Compound; Space group; Case; Method; Remark; Result; expt.
SrZn₂N₂; P2/m; (110)-oriented surface, 5.1 Å film; r2SCAN+D3(BJ); -; average DOS within approximately ±0.2 eV of the Fermi level 0.058 states/eV per atom; -
Sn₂GeSi; P3m1; -; GGA-PBEsol; -; "average DOS within approximately ±0.2 eV of the Fermi level 0.238 states/eV per atom; average vF 4.677 10⁵ m/s; polycrystalline shear modulus in the Voigt-Reuss-Hill approximation 21.53 GPa; isotropic Young's modulus in the Voigt–Reuss–Hill (VRH) scheme 56.72 GPa; C11 74.06 GPa; C12 39.72 GPa"; -
Ni2AsBi; P-6m2; (11-20) surface, 5.7 Å film; GGA-PBE; -; average DOS within approximately ±0.2 eV of the Fermi level 0.806 states/eV per atom; -
B2 AuMg; Pm3̄m; -; GGA-PBEsol; -; "average DOS within approximately ±0.2 eV of the Fermi level 0.281 states/eV per atom; average vF 13.43 10⁵ m/s"; -
RuCoAl₂; P4/mmm; (110)-oriented surface, 6.2 Å film; GGA-PBEsol; -; "average DOS within approximately ±0.2 eV of the Fermi level 0.956 states/eV per atom; spin polarization around the Fermi energy -36.41 %; largest atomic spin magnetic moment 0.600 μ_B"; -
ZrTi2N3; Immm; (010) surface, 4.4 Å film; r²SCAN; -; average DOS within approximately ±0.2 eV of the Fermi level 0.509 states/eV per atom; -
Pd; -; (110)-oriented surface, 4.2 Å film; GGA-PBEsol; -; average DOS within approximately ±0.2 eV of the Fermi level 2.748 states/eV per atom; -
ZrTa₂C₃; Pmmn; (010)-oriented surface, 4.6 Å film; GGA-PBE; -; average DOS within approximately ±0.2 eV of the Fermi level 0.349 states/eV per atom; -
LaPd₂Ge₂; I4/mmm; (100)-oriented surface, 8.8 Å film; GGA-PBE; -; average DOS within approximately ±0.2 eV of the Fermi level 0.646 states/eV per atom; -
Ag; -; (0001) film, about 14 Å thick, with Rh for the outermost Ag; PW91; -; "average DOS within approximately ±0.2 eV of the Fermi level 1.058 states/eV per atom; spin polarization around the Fermi energy -48.65 %"; -
CoGa2; P4/mmm; (001) surface, 11.4 Å film; GGA-PBE; -; average DOS within approximately ±0.2 eV of the Fermi level 0.678 states/eV per atom; -
Ru; -; (111) film, about 13 Å thick; GGA-PBEsol; -; average DOS within approximately ±0.2 eV of the Fermi level 1.219 states/eV per atom; -
TiTaGe2; Amm2; -; GGA-PBE; -; "average DOS within approximately ±0.2 eV of the Fermi level 0.461 states/eV per atom; average vF 5.904 10⁵ m/s"; -
WO₂; -; (110)-oriented film, about 10 Å thick; GGA-PBE; -; average DOS within approximately ±0.2 eV of the Fermi level 0.357 states/eV per atom; -
L11 PtAg; -; (101̄0)-oriented surface, 6.5 Å film; GGA-PBEsol; -; average DOS within approximately ±0.2 eV of the Fermi level 0.642 states/eV per atom; -
Ni₃AgZn₄; Cmmm; (010)-oriented surface, 18.0 Å film; GGA-PBEsol; -; average DOS within approximately ±0.2 eV of the Fermi level 0.426 states/eV per atom; -
V; Im-3m; (110) surface, 8.5 Å film; GGA-PBE; -; average DOS within approximately ±0.2 eV of the Fermi level 1.627 states/eV per atom; -
NbPt₂; Immm; -; GGA-PBE; -; "average DOS within approximately ±0.2 eV of the Fermi level 0.532 states/eV per atom; average vF 6.276 10⁵ m/s"; -
TaMnSi₄; C2/m; (100)-oriented surface, 7.8 Å film; GGA-PBE; -; "average DOS within approximately ±0.2 eV of the Fermi level 0.636 states/eV per atom; spin polarization around the Fermi energy 11.89 %; largest atomic spin magnetic moment 1.170 μ_B"; -
Pt₂S₂SeTe; P3m1; -; DFT-LDA; -; average DOS within approximately ±0.2 eV of the Fermi level 0.273 states/eV per atom; -
NbNi₃; Pmmn; (100)-oriented surface, 4.3 Å film; DFT-LDA; -; average DOS within approximately ±0.2 eV of the Fermi level 0.828 states/eV per atom; -
anti-CdI2-type Ti₂O; P3̄m1; -; GGA-PBE; -; average DOS within approximately ±0.2 eV of the Fermi level 0.363 states/eV per atom; -
fcc Co; -; -; WC; -; "average DOS within approximately ±0.2 eV of the Fermi level 1.186 states/eV per atom; average vF 3.686 10⁵ m/s; spin polarization around the Fermi energy -73.29 %; largest atomic spin magnetic moment 1.677 μ_B"; Co (cubic close-packed (fcc), nanocrystalline, Fm-3m): ordered moment = 1.8 μB (film, 21.6 nm, for Co, 300 K, SQUID magnetometry)
NbMoS4; Cm; sheet, 1 layer; PBE+D3(BJ); -; average DOS within approximately ±0.2 eV of the Fermi level 0.489 states/eV per atom; -
LaNi₂Ge₂; I4/mmm; (100)-oriented surface, 6.2 Å film; AM05; -; average DOS within approximately ±0.2 eV of the Fermi level 0.729 states/eV per atom; -
RhSi; -; (010)-oriented film, about 9 Å thick, with Ir for the outermost Rh; DFT-LDA; -; average DOS within approximately ±0.2 eV of the Fermi level 0.292 states/eV per atom; -
CuO; P4₂/mmc; (101)-oriented surface, 10.3 Å film; GGA-PBE; -; average DOS within approximately ±0.2 eV of the Fermi level 0.617 states/eV per atom; -
MgAl₂; P3̄m1; (0001)-oriented surface, 7.2 Å film; DFT-LDA; -; average DOS within approximately ±0.2 eV of the Fermi level 0.605 states/eV per atom; -
TiAuCu2; P4/mmm; (110) surface, 6.7 Å film; BLYP; -; "average DOS within approximately ±0.2 eV of the Fermi level 0.834 states/eV per atom; spin polarization around the Fermi energy 36.32 %; largest atomic spin magnetic moment 0.762 μ_B"; -
CoAgAl₂; -; (110)-oriented film, about 8 Å thick (on the ordered crystal's own axes), with Ru for the outermost Al; GGA-PBEsol; doubtful; "average DOS within approximately ±0.2 eV of the Fermi level 0.928 states/eV per atom; spin polarization around the Fermi energy -31.06 %"; -
PtCrSb₂; -; (101̄0)-oriented film, about 7 Å thick; DFT-LDA; -; "average DOS within approximately ±0.2 eV of the Fermi level 0.528 states/eV per atom; spin polarization around the Fermi energy 30.16 %; largest atomic spin magnetic moment 2.896 μ_B"; -
Zr₃CN; R3̄; (0001)-oriented surface, 5.3 Å film; GGA-PBEsol; -; average DOS within approximately ±0.2 eV of the Fermi level 0.776 states/eV per atom; -